- 4H hexagonal Ag(10-10) surface, t<sub>film</sub> = 7.6 Å: PBE (remark: doubtful) mean density of states in a window of roughly ±0.2 eV centred on E<sub>F</sub> 0.312 states/eV per atom
- WMoGeSi3 (Amm2), (010) surface, 4.6 Å film: PBE+rVV10L vacuum work function 4.39 eV
- PdNi(11-20) surface (#166), t<sub>film</sub> = 9.4 Å: PBE vacuum work function 4.61 eV
- 1T-VTe2 (P-3m1): PBE+D3(BJ) mean atomic volume 23.3 Å3/atom [measured: VTe2 (C2/m): volume = 24.47 Å³/atom (diffraction)]
- ZnHgSTe (P3m1): HSE06+D3(BJ) calculated smallest valence-to-conduction band gap at the same k-point 0.599 eV
- Si<sub>2</sub>N<sub>2</sub>O(010) surface (#36), t<sub>film</sub> = 11.0 Å: PBE electron affinity (EA) 3.42 eV
- VTaC<sub>2</sub> (#166), W<sub>V</sub> defect, x_W = 14.3%: PBEsol lattice parameter a 3.060 angstrom, unit cell dimension c 14.80 angstrom, ⟨d⟩ from the doped site to its 6 NNs 2.145 angstrom, relative variation of the volume per atom 1.131 %
- C49-TiSi<sub>2</sub>, B<sub>i</sub><sup>0</sup> defect, 30 atoms per supercell: LAK mean density of states in a window of roughly ±0.4 eV centred on E<sub>F</sub> 0.281 states/eV per atom
- 2H-LiNbS<sub>2</sub>(11-20) surface, t<sub>film</sub> = 5.0 Å: PBEsol E<sub>surf</sub> 1.57 J m⁻²
- Pt<sub>2</sub>Al<sub>3</sub> (#164), Ge<sub>Al</sub> defect (11-fold site), sublattice concentration 1/18: PBE (remark: doubtful: it includes the strain energy of another functional's geometry) energy of substitution 1.36 eV
- Au2O3 (Fdd2), (010) surface, 6.5 Å film: SevenNet-l3i5 (machine-learned potential) E<sub>surf</sub> 0.86 J m⁻²
- Hf<sub>2</sub>CN(010) surface (#59), t<sub>film</sub> = 9.2 Å: PBE vacuum work function 2.74 eV